{"formula": "InSc7N8", "sg": "C2/m", "case": "under uniaxial strain of +2.25% in the [010] direction", "xc": "PBE", "volume [A^3/atom]": 12}
{"formula": "corderoite (Hg3S2Cl2)", "sg": "I213", "case": "under an applied pressure of 4 GPa", "xc": "PET-OMAD-S (machine-learned potential)", "volume [A^3/atom]": 23, "measured": "Hg3S2Cl2 (I213) at ambient pressure: volume 25.52 Å³/atom (diffraction)"}
{"formula": "SnCdCs2Br5Cl", "sg": "Amm2", "xc": "SevenNet-0 (machine-learned potential)", "volume [A^3/atom]": 37}
{"formula": "NbTaN2", "sg": "Cm", "xc": "PBEsol", "volume [A^3/atom]": 13}
{"formula": "BaSb2", "sg": "C2/m", "xc": "PBEsol", "volume [A^3/atom]": 35, "measured": "BaSb2 (P21/m): volume 34.73 Å³/atom (293 K, diffraction)"}
{"formula": "PdCuNa4F8", "sg": "P-1", "case": "biaxial ε_∥ = +1.2%, (001) plane", "xc": "r²SCAN", "volume [A^3/atom]": 13}
{"formula": "GeSi2O6", "sg": "C222", "case": "+1.6% uniaxial strain along [100]", "xc": "rigid-ion Morse (force field)", "volume [A^3/atom]": 15}
{"formula": "Na3Cl2I", "sg": "P-3m1", "case": "biaxial ε_∥ = +2.4%, (0001) plane", "xc": "PET-MAD-S 1.6 (machine-learned potential)", "volume [A^3/atom]": 26}
{"formula": "SbO2", "sg": "I41/amd", "xc": "PW91", "volume [A^3/atom]": 17, "measured": "SbO2 (Pna21): volume 12.90 Å³/atom (diffraction)"}
{"formula": "Al2V3Mo3", "sg": "Pmm2", "xc": "PBE", "volume [A^3/atom]": 15}
{"formula": "Ru3Nb2Ta", "sg": "P4/mmm", "case": "biaxial ε_∥ = -1.2%, (100) plane", "xc": "PBE", "volume [A^3/atom]": 16}
{"formula": "Hg4Cd4Te7Se", "sg": "P3m1", "xc": "Stillinger-Weber (force field)", "volume [A^3/atom]": 33}
{"formula": "CaCr3Ti4O12", "sg": "Im-3", "xc": "PBE+U", "volume [A^3/atom]": 11}
{"formula": "Bi3Ni4Sb", "sg": "P-6m2", "xc": "PBEsol", "volume [A^3/atom]": 18}
{"formula": "NbAs2O6", "sg": "Pbca", "xc": "PBEsol", "volume [A^3/atom]": 13}
{"formula": "LiSiNO", "sg": "Pca21", "case": "under uniaxial strain of -2.4% in the [010] direction", "xc": "vdW-DF-C09", "volume [A^3/atom]": 10}
{"formula": "Sb2V2P3Cl3", "sg": "Pmm2", "xc": "SevenNet-l3i5 (machine-learned potential)", "volume [A^3/atom]": 23}
{"formula": "HgCo4Mn2Ge", "sg": "R-3m", "xc": "LDA", "volume [A^3/atom]": 12}
{"formula": "CdZnGe2O6", "sg": "R3", "xc": "SevenNet-l3i5 (machine-learned potential)", "volume [A^3/atom]": 11}
{"formula": "NbP", "sg": "I41md", "case": "-3% biaxial strain in the (100) plane", "xc": "PBE", "volume [A^3/atom]": 15}
{"formula": "Au3Co3Fe2", "sg": "Pmmm", "case": "under an applied pressure of 16 GPa", "xc": "PET-OMat-S (machine-learned potential)", "volume [A^3/atom]": 12}
{"formula": "AlGaInN3", "sg": "P63mc", "xc": "r²SCAN", "volume [A^3/atom]": 12}
{"formula": "Mo4S4SeTe3", "sg": "Cm", "case": "+0.8% biaxial strain in the (100) plane", "xc": "PBE+D3(BJ)", "volume [A^3/atom]": 20}
{"formula": "WMoS4", "sg": "Cm", "case": "-1.2% biaxial strain in the (100) plane", "xc": "GFN1-xTB (tight binding)", "volume [A^3/atom]": 17}